Simulation summary

Formula	Symmetry	System	Theory	Remark	Result	observed
Ru₂GeSi	P2₁	-	DFT (PBEsol)	-	calculated band gap 0.15 eV	RuSi0.5Ge0.5 (alloy, P213): band gap = 0.2 eV (electrical transport)
PdAu2Al4	R-3m	-	DFT (PBEsol)	without LO-TO splitting	highest Γ-point phonon frequency 309 cm^-1	-
Pb₂CaSrSe₄	Imma	-	r²SCAN0	-	calculated lowest direct band-gap energy E_dir 3.397 eV	-
IrZrSi	P-62m	-	r2SCAN meta-GGA	-	E_form -1.18 eV/atom	-
BiCaPO₆	P312	-	DFT (PBEsol)	-	static dielectric constant κ 12.7	-
Bi₂TaYO₈	Immm	-	SevenNet-0 (machine-learned potential)	-	compression modulus 130 GPa	-
CuCo₅Ag₂	Cmmm	-	EAM (force field)	-	volume per atom 13.0 Å³/atom	-
CrV₂TiC₄	R3m	with the lattice vectors of ZrV₂CrC₄	EV93	-	net magnetization 0.22 Bohr magnetons per atom	-